According to GGA-PBEsol, the (101) facet of CoNiSi4 (P4/mmm) (spin-unpolarized) has a work function Φ of 4.90 eV.
At the r²SCAN level, YInO3 (P63cm) shows a V/N of 14.0 Å3/atom. Experimentally, it has a volume of 13.86 Å³/atom (diffraction).
At the r²SCAN level, ZnSb2 (Pbca) shows a largest eigenvalue of κ_lat (r2SCAN, phonon BTE, T = 300 K) of 8.37 W/(m K).
According to r2SCAN+rVV10, beta-sodium borohydride (P42/nmc) has a magnetization M of 0.00 μB per atom.
At the r2SCAN+rVV10 level, BeCdAs4 (F222) shows a V/N of 21.1 Å3/atom.
According to r²SCAN, the (310) surface of Ta13Nb2 (P42/mnm) has a surface energy of 2.73 J/m2.
At the r²SCAN level, Zn3WN4 (P-43m) shows a density of 7.47 g/cm³, a formation energy with respect to competing phases of 28 meV atom⁻¹ and an atomisation energy per atom of 4.33 eV per atom.
At the r²SCAN level, the (10-13) surface of YNbB4 (P6/mmm) shows a work function Φ of 3.11 eV.